Benchmark for C2H7NO3S (P21/c)

Volume. Calculations give 8.14 Å³/atom with r2SCAN+rVV10. Measurements give 8.58 Å³/atom (150 K, diffraction).